C20H10N2 (P-1): theory against experiment

Volume
- lab: 10.24 Å³/atom (100 K, diffraction)
- calculated, PET-OMAD-S+D3(BJ) (machine-learned potential): 9.623 Å³/atom
- calculated, HSE06+D3(BJ): 10.08 Å³/atom
- calculated, HSE06+D3: 10.28 Å³/atom
- calculated, r2SCAN+D4: 9.873 Å³/atom
- calculated, DFT (LDA): 9.058 Å³/atom
- calculated, r2SCAN+D3(BJ): 9.935 Å³/atom
- calculated, rVV10: 9.936 Å³/atom
- calculated, PBEsol+D3: 9.435 Å³/atom
- calculated, PET-OMat-S+D3(BJ) (machine-learned potential): 9.731 Å³/atom